compound  symmetry  case  functional  remark  ΔEf [eV per atom]  observed
thenardite-type Cd2O4Si  -  -  BLYP  -  -1.87  -
Br2Ti  P-3m1  on the r2SCAN+U+rVV10 structure  RPA  from hcp Ti  -1.28  formation enthalpy = -397.5 kJ/mol (298 K)
Heusler GaNi2Ti  -  -  r²SCAN+D4  -  -0.56  formation enthalpy = -170 kJ/mol, or -0.4405 eV/atom (298 K, direct reaction calorimetry)
CdGe2Na2S6  Cc  -  HSE06 hybrid DFT  -  -0.77  -